Calculated properties

[HSE06] Al2Ga3N6Sc in P-4m2, neutral gallium on the aluminum site (Ga_Al), 48-atom simulation cell: calculated width of the largest electronic gap close to EF = 3.597 eV, calculated electronic gap between occupied and empty levels = 3.597 eV
[HSE06] 3C-AlN, tellurium substituting for aluminum (Te_Al), 1 out of 27: calculated width of the largest electronic gap close to EF = 1.964 eV, calculated electronic gap between occupied and empty levels = 0.000 eV [observed: undoped AlN (zincblende, F-43m): band gap = 5.4 eV (indirect)]
[r²SCAN] GeS4Se4Sn3, neutral selenium monovacancy (V_Se) (site 1 of 4) in a sheet, 36-atom simulation cell: calculated width of the largest electronic gap close to EF = 0.656 eV, calculated electronic gap between occupied and empty levels = 0.656 eV
[HSEsol] O7V2Zr in Pa-3, platinum substituting for zirconium (Pt_Zr), 1 out of 4: calculated width of the largest electronic gap close to EF = 3.282 eV, calculated electronic gap between occupied and empty levels = 3.282 eV [observed: undoped O7V2Zr (Pa-3): optical gap = 2.05 eV (ceramic, 298 K, UV-vis absorption)]
[DD-r2SCANH] O4SiZn2-V, boron substituting for silicon (B_Si), 1 out of 4: calculated width of the largest electronic gap close to EF = 4.101 eV, calculated electronic gap between occupied and empty levels = 1.026 eV, maximum local spin moment = 0.424 μB [observed: undoped O4SiZn2 (willemite, R-3): band gap = 5.4 eV]
[HSE12] SrGa2B2O7 in Cmcm, N substituting for O (site 4 of 4), 3.57% N: calculated width of the largest electronic gap close to EF = 3.148 eV, calculated electronic gap between occupied and empty levels = 3.148 eV, net μ_spin per cell = 1 μB, maximum local spin moment = 0.496 μB
[HSE06] SSe4Te3Zn8 in Pm, neutral tellurium monovacancy (V_Te) (site 2 of 3), 32-atom simulation cell: calculated width of the largest electronic gap close to EF = 1.500 eV, calculated electronic gap between occupied and empty levels = 1.500 eV
[r2SCAN0] wurtzite-stannite Cu2MgSe4Si, rhodium substituting for silicon (Rh_Si), 1 out of 4 (remark: doubtful): calculated width of the largest electronic gap close to EF = 1.466 eV
[r2SCAN+D3(BJ)+SOC] Zn4SSe2Te in Amm2: calculated width of the largest electronic gap close to EF = 1.031 eV, calculated electronic gap between occupied and empty levels = 1.031 eV
[optB88-vdW] Ba4O10Sn3 in I4/mmm: calculated width of the largest electronic gap close to EF = 1.423 eV, calculated electronic gap between occupied and empty levels = 1.423 eV
[HSE06+D3(BJ)] BiISe in P21/m, sulfur substituting for iodine (S_I), 1 out of 8: calculated width of the largest electronic gap close to EF = 1.844 eV, calculated electronic gap between occupied and empty levels = 0.000 eV [observed: BiISe (Pnma): optical gap = 1.29 eV (roughly, at an unstated temperature, by diffuse reflectance, on a single crystal)]
[PBE0] Mo2S5TeW in P3m1: calculated width of the largest electronic gap close to EF = 0.898 eV, calculated electronic gap between occupied and empty levels = 0.898 eV
[SCAN0] S4Se2Sn3 in P3m1, antimony substituting for selenium (Sb_Se) (site 1 of 2), 1 out of 14 (remark: doubtful): calculated width of the largest electronic gap close to EF = 1.305 eV, calculated electronic gap between occupied and empty levels = 1.305 eV
[PBEsol+D3(BJ)] BaS3 in P21212, calcium substituting for barium (Ca_Ba) (10-fold site), 1 out of 8: calculated width of the largest electronic gap close to EF = 1.089 eV, calculated electronic gap between occupied and empty levels = 1.089 eV [observed: BaS3 (P-421m): band gap = 2.51 eV (nanostructure, diffuse reflectance)]
[LDA] Ba4LiO12Ta3 in Im-3m, neutral barium monovacancy (V_Ba), 40-atom simulation cell: calculated width of the largest electronic gap close to EF = 3.052 eV, calculated electronic gap between occupied and empty levels = 0.000 eV
[HSE06] F5LaZn in C2/c, neutral zinc monovacancy (V_Zn), 28-atom simulation cell: calculated width of the largest electronic gap close to EF = 6.648 eV, calculated electronic gap between occupied and empty levels = 1.459 eV, net μ_spin per cell = 2 μB, maximum local spin moment = 0.291 μB
[r2SCAN+SOC] Tl2ZnSiTe4 in I-42m, neutral Te vacancy, 32-atom cell: calculated width of the largest electronic gap close to EF = 0.591 eV, calculated electronic gap between occupied and empty levels = 0.591 eV
[GW (G₀W₀@r2SCAN)] STe9Zn10 in P1: calculated width of the largest electronic gap close to EF = 1.776 eV, calculated electronic gap between occupied and empty levels = 1.776 eV
[r2SCAN0] F4O2OsRb2 in C2/m, neutral rubidium monovacancy (V_Rb), 36-atom simulation cell (remark: doubtful): calculated width of the largest electronic gap close to EF = 2.451 eV
[r²SCAN] La2LuO9Y3 in P3m1, neutral lanthanum monovacancy (V_La) (site 1 of 2), 45-atom simulation cell: calculated width of the largest electronic gap close to EF = 4.265 eV, calculated electronic gap between occupied and empty levels = 0.000 eV
[B1WC] Mg2GeO4 in Fd-3m, Au substituting for Ge, 1 in 8: calculated width of the largest electronic gap close to EF = 2.322 eV, calculated electronic gap between occupied and empty levels = 2.067 eV, net μ_spin per cell = 3 μB, maximum local spin moment = 1.076 μB [observed: Mg2GeO4 (spinel, Fd-3m): optical gap = 5.1 eV (film, spectroscopic ellipsometry)]
[HSE06] delafossite CuO2Sc in R-3m, arsenic substituting for oxygen (As_O), x_As = 3.85%: calculated width of the largest electronic gap close to EF = 1.637 eV, calculated electronic gap between occupied and empty levels = 0.888 eV, net μ_spin per cell = 1 μB, maximum local spin moment = 0.281 μB [observed: undoped CuO2Sc (3-layer polytype, R-3m): optical gap = 3.88 eV (powder, UV-vis absorption spectra)]
[HSE06] Cs3I5Mn in I4/mcm: calculated width of the largest electronic gap close to EF = 4.312 eV, calculated electronic gap between occupied and empty levels = 4.312 eV, maximum local spin moment = 4.597 μB
[HSE06] Cl2I2K2Mg in I4/mmm, tellurium substituting for chlorine (Te_Cl), 1 out of 10: calculated width of the largest electronic gap close to EF = 2.328 eV, calculated electronic gap between occupied and empty levels = 1.558 eV, net μ_spin per cell = 1 μB, maximum local spin moment = 0.489 μB
[PBEsol0] As4Ga5Sb in Cm, aluminum substituting for gallium (Al_Ga) (site 2 of 5), 1 out of 15: calculated width of the largest electronic gap close to EF = 1.119 eV, calculated electronic gap between occupied and empty levels = 1.119 eV
[MS-B86bl] Mo4S3Se2Te3 in Pm, bromine substituting for selenium (Br_Se) (site 2 of 2), 1 out of 4: calculated width of the largest electronic gap close to EF = 0.582 eV, calculated electronic gap between occupied and empty levels = 0.000 eV
[DSH+SOC] Hf2S4Se2Sn in P3m1, neutral selenium on the sulfur site (Se_S) (site 4 of 4), 36-atom simulation cell: calculated width of the largest electronic gap close to EF = 1.279 eV, calculated electronic gap between occupied and empty levels = 1.279 eV
[vdW-DF-C09] Cd2Hg2PbSe5 in P1: calculated width of the largest electronic gap close to EF = 0.927 eV, calculated electronic gap between occupied and empty levels = 0.927 eV
[HSE06] CdTe in P42/mnm, arsenic substituting for tellurium (As_Te), 1 out of 16: calculated width of the largest electronic gap close to EF = 1.496 eV, calculated electronic gap between occupied and empty levels = 0.000 eV [observed: undoped CdTe (sphalerite, F-43m): band gap = 1.5 eV (at Γ)]
[HSE06] C3Sc4 in I-43d: calculated width of the largest electronic gap close to EF = 1.062 eV, calculated electronic gap between occupied and empty levels = 1.062 eV
[r²SCAN] Ba2NbO6Tl in R-3, sodium substituting for barium (Na_Ba), 1 out of 8: calculated width of the largest electronic gap close to EF = 2.648 eV, calculated electronic gap between occupied and empty levels = 0.000 eV
[r²SCAN] Al6GaN7 in Imm2, silicon substituting for aluminum (Si_Al) (site 3 of 3), x_Si = 8.33%: calculated width of the largest electronic gap close to EF = 3.600 eV, calculated electronic gap between occupied and empty levels = 0.000 eV